| crystal | space group | theory | theoretical energy gap [eV] | measured |
|---|---|---|---|---|
| PdKI₃ | P2/m | r2SCAN+rVV10 | 0.98 | - |
| rubidium molybdate | Fddd | hybrid DFT (HSE06) | 6.08 | - |
| Ni₂SrP₄ | Fddd | hybrid DFT (HSE06) | 0.00 | - |
| Au₂K₂P₂Se₆ | C2/m | hybrid DFT (HSE06) | 1.76 | band gap 1.93 eV (powder, 295 K, diffuse reflectance absorption edge) |